Simulation summary

1. Rh2Mn3Ca8 [P4mm]: DFT-PBE volume per atom 28.9 Å^3/atom
2. Na5RbS6 [Amm2], -1.5% biaxial strain in the (010) plane: WC hole effective mass mh* harmonically averaged over directions 1.420 m₀, energy difference ΔE with respect to the unstrained lattice 1.550 meV per atom, average in-plane normal stress (+ tensile, − compressive) -0.700 GPa
3. PtHfS4 [P2/m], -2.4% biaxial strain in the (100) plane: rev-vdW-DF2 longest Hf–neighbour distance in the first coordination sphere 2.525 angstrom, lattice strain perpendicular to the (100) planes 2.111 %
4. InC [P63mc], on the lattice of InN: DFT (LDA) (remark: without LO-TO splitting) top zone-centre optical mode 613 cm-1
5. Al2PSb [R3m], -1.6% biaxial strain in the (11-20) plane: PET-OMAD-S (machine-learned potential) minimum optical phonon frequency ω_min at the Γ point (imaginary modes negative) 62.93 cm-1
6. NiPd [R-3m], started as CuPt type: DFT-PBE volume per atom 13.3 Å^3/atom
7. FeB-type titanium monosilicide [Pnma], -1.2% uniaxial strain along [010]: DFT (LDA) theoretical energy gap 0.00 eV [experimental value: unstrained TiSi (Pnma): band gap = 0 eV (metallic, no gap)]
8. ZnMg5O6 [Cmmm]: DFT-PBEsol unit-cell edge length a 4.221 angstrom, b-axis length 12.67 angstrom, c-axis length 4.221 angstrom, density 4.163 g cm⁻³, average nearest-neighbor distance 2.102 angstrom, min. Mg–1NN distance 2.094 angstrom
9. Cd2SbCl [P3m1]: DFT (r2SCAN) (remark: doubtful: it includes the strain energy of another functional's geometry) formation energy -0.42 eV atom⁻¹
10. InK3Cl6 [Fm-3m], at 3 GPa: DFT (r2SCAN) volume per atom 28.5 Å^3/atom [experimental value: InK3Cl6 (P21/c) at ambient pressure: volume = 27.65 Å³/atom (295 K, diffraction)]
11. elemental silicon [Ia-3], +1.5% biaxial strain in the (001) plane: DFT (LDA) volume per atom 18.0 Å^3/atom [experimental value: unstrained Si (Ia-3): volume = 18.26 Å³/atom (diffraction)]
12. Al4CuRu [P4/mmm]: TPSS density of states N(E) averaged over approximately EF ± 0.2 eV 0.342 states/eV per atom
13. PdIrMn6 [P-6m2], -1.6% uniaxial strain along [0001]: DFT-PBE average Poisson strain 0.425 %
14. barium titanium oxide [I4/m], -2% biaxial strain in the (001) plane: DFT-PBE hole effective mass mh* harmonically averaged over directions 2.242 m₀, energy difference ΔE with respect to the unstrained lattice 4.402 meV per atom, average in-plane normal stress (+ tensile, − compressive) -2.107 GPa
15. costibite cobalt sulfoantimonide, at 5 GPa: DFT-PBEsol longest S–neighbour distance in the first coordination sphere 2.522 angstrom, volumetric change -3.429 %
16. BaPbTi2O6 [Amm2], +1.5% biaxial strain in the (001) plane, other dimensions held: DFT-PBEsol energy difference ΔE with respect to the unstrained lattice 5.825 meV per atom, average in-plane normal stress (+ tensile, − compressive) 5.140 GPa